AlCSSc (Pmm2) | PBEsol | calculated maximum bandgap in the neighbourhood of the Fermi energy: 0.523 eV | calculated energy of the lowest unoccupied state relative to the highest occupied state: 0.523 eV
ZnSiO3 (P-1), neutral O vacancy (site 2 of 3), 30-atom cell | HSE06@PBE | calculated maximum bandgap in the neighbourhood of the Fermi energy: 4.548 eV | calculated energy of the lowest unoccupied state relative to the highest occupied state: 4.548 eV
ordered MgGe0.5Si0.5N2 (Pc), neutral H interstitial (H_{i}), 32-atom cell | LDA | calculated maximum bandgap in the neighbourhood of the Fermi energy: 2.030 eV | calculated energy of the lowest unoccupied state relative to the highest occupied state: 0.000 eV
rock-salt RbI (Fm-3m), Te substituting for I, 1 in 16 | PBE | calculated maximum bandgap in the neighbourhood of the Fermi energy: 2.936 eV | calculated energy of the lowest unoccupied state relative to the highest occupied state: 0.000 eV; vs experimental value: undoped RbI (rocksalt, Fm-3m): band gap = 6.1 eV
Y3InC (Pm-3m) | PBE0 (remark: doubtful: the k-mesh, or the interpolation on it, may be too coarse) | calculated maximum bandgap in the neighbourhood of the Fermi energy: 0.540 eV | calculated energy of the lowest unoccupied state relative to the highest occupied state: 0.540 eV
ordered Ge0.5Si2.5N4 (Pm) | revTPSS | calculated maximum bandgap in the neighbourhood of the Fermi energy: 4.231 eV | calculated energy of the lowest unoccupied state relative to the highest occupied state: 4.231 eV
GeLi6MoO8 (P2) | HSE06@PBE | calculated maximum bandgap in the neighbourhood of the Fermi energy: 4.185 eV | calculated energy of the lowest unoccupied state relative to the highest occupied state: 4.185 eV
BiAl3O6 (R3), Sn substituting for Bi, 1 in 4 | HSE06@PBE | calculated maximum bandgap in the neighbourhood of the Fermi energy: 1.708 eV | calculated energy of the lowest unoccupied state relative to the highest occupied state: 1.179 eV | total spin magnetic moment of the cell: 1 μ_B | maximum site-projected spin moment: 0.264 μ_B
Ge3Si (R3m), Al substituting for Ge (next to 4 Ge), 1 in 48 | r2SCAN | calculated maximum bandgap in the neighbourhood of the Fermi energy: 0.546 eV | calculated energy of the lowest unoccupied state relative to the highest occupied state: 0.000 eV
MgO (Fm-3m), neutral F interstitial, 32-atom cell | PBEsol | calculated maximum bandgap in the neighbourhood of the Fermi energy: 2.985 eV | calculated energy of the lowest unoccupied state relative to the highest occupied state: 1.236 eV; vs experimental value: undoped MgO (Fm-3m): band gap = 7.8 eV (direct)
ordered Cd0.25Zn0.75S (P-43m) | LDA | calculated maximum bandgap in the neighbourhood of the Fermi energy: 1.624 eV | calculated energy of the lowest unoccupied state relative to the highest occupied state: 1.624 eV; vs experimental value: Cd0.25Zn0.75S (alloy, P63mc): band gap = 3.2 eV (film, optical absorption)
zinc-blende SiGe (F-43m) | PBE | calculated maximum bandgap in the neighbourhood of the Fermi energy: 0.615 eV | calculated energy of the lowest unoccupied state relative to the highest occupied state: 0.615 eV; vs experimental value: Si0.5Ge0.5 (alloy, amorphous): optical gap = 1.45 eV (film, hydrogenated a-Si,Ge:H, about 50 at.% Ge, glow discharge, Tauc plot)